compound  space group  system  functional  remark  V/N [Å3/atom]  expt.
SrCaAgBi  #216  -  SCAN  -  29.6  -
TiRuNiAl  #216  -  DFT-LDA  -  12.7  -
Kr  #194  at 2 gigapascals  r²SCAN+D3(BJ)  -  35.8  -
WCo3Cu2  #123  -  PET-OMat-S (machine-learned potential)  -  12.0  -
Zr2WS2Se4  P3m1  -  GFN1-xTB (tight binding)  doubtful: it relaxed to a cell whose proportions differ from the given one's by over 8%  21.7  -
Hf2NbAl  #123  -  MACE-MPA-0 (machine-learned potential)  -  19.2  -
TiZrAg  #107  -  PET-OMat-S (machine-learned potential)  -  19.4  -
ZrSe2  #166  -  r²SCAN+D3(BJ)  -  25.8  -
PbHg3Se2Te2  #8  -  PBEsol0  -  31.4  -
A15 Cr3Ge  -  -  HSE  -  11.5  -
Y2Ge2O7  #12  -1% (001) biaxial strain  CHGNet 0.3.0+D3(BJ) (machine-learned potential)  -  14.2  unstrained Y2Ge2O7 (P43212): volume = 13.01 Å³/atom (295 K, diffraction)
Ti2GaN  #166  at 10 gigapascals  GGA-PBEsol  -  12.0  -